Calculated properties

* orthorhombic GaIn4P3As2 (space group Imm2): HISS calculated bandgap energy 1.32 eV
* tetragonal BeSiSb2 (space group I-42d): DFT-PBEsol calculated bandgap energy 0.33 eV
* triclinic SnCd2SiAsSb3 (space group P1): GW (G0W0@HSE06) calculated bandgap energy 0.57 eV
* trigonal PdTeSe (space group P3m1): DFT-HSE06 calculated bandgap energy 0.00 eV
* orthorhombic barium disulfide (BaS2) (space group Immm): WC calculated bandgap energy 0.59 eV; vs observed: BaS2 (C2/c): band gap 2.72 eV (nanostructure, diffuse reflectance)
* cubic Lu2MgO4 (space group Fd-3m): DFT-HSE06 calculated bandgap energy 5.43 eV
* Na3Mg2BiO6 (space group C2/m): HISS+SOC calculated bandgap energy 4.75 eV
* tetragonal AlGa2P3 (space group I-4m2), under 1.5 GPa pressure: PBEsol+D3(BJ) calculated bandgap energy 1.45 eV
* monoclinic SnCuYSe2S (space group Cc), (100) in-plane biaxial strain of +2.4%, no out-of-plane cell relaxation: B3LYP calculated bandgap energy 2.44 eV
* cubic SnCuAuMg (space group F-43m): DFT-HSE06 calculated bandgap energy 0.00 eV
* trigonal SnGa2Ni2 (space group P-3m1): HSE03 calculated bandgap energy 0.00 eV
* InN (space group F-43m), -3% biaxial strain in the (110) plane: DFT-HSE06 calculated bandgap energy 0.55 eV; vs observed: unstrained InN (zincblende, F-43m): band gap 0.61 eV (direct)
* tetragonal Al6PAs5 (space group P-4m2), under 1 GPa pressure: TM calculated bandgap energy 1.34 eV
* rhombohedral Ca2AsPS6 (space group R3): HISS calculated bandgap energy 3.88 eV
* chalcopyrite AgAlS2 (space group I-42d): DFT (LDA) calculated bandgap energy 1.79 eV; vs observed: band gap 3.13 eV (chalcopyrite)
* tetragonal Pd2BaP4 (space group I4/mmm), with the lattice vectors of BaNi2P4: DFT-HSE06 calculated bandgap energy 0.00 eV